With r²SCAN, we obtain for CuZn2O3 in P3m1 a theoretical band gap of 0.00 eV.
With GGA-PBE, we obtain for CuAlCr$_4$S$_8$ in F$\bar{4}$3m, #216 (pressure: 4 GPa) a mean density of states in a window of roughly ±0.4 eV centred on E$_F$ of 0.098 states/eV per atom, a degree of spin polarisation around E$_F$ of 28.92 % and a largest on-site spin moment of 2.921 μ_B. In experiments on CuAlCr4S8 (F-43m) at ambient pressure, the ordered moment is 2.2 μB (for Cr, 2 K, powder neutron diffraction).
Calculations on MoS$_2$ in R$\bar{3}$m, #166 with non-SCC DFTB+LJ (tight binding) yield a theoretical band gap of 0.00 eV.
With PET-OMAD-S (machine-learned potential), we obtain for Al$_6$N$_3$PAs$_2$ in Cm, #8 a G$_H$ of 50.24 GPa and a Young's modulus E in the Hill approximation of 131.0 GPa.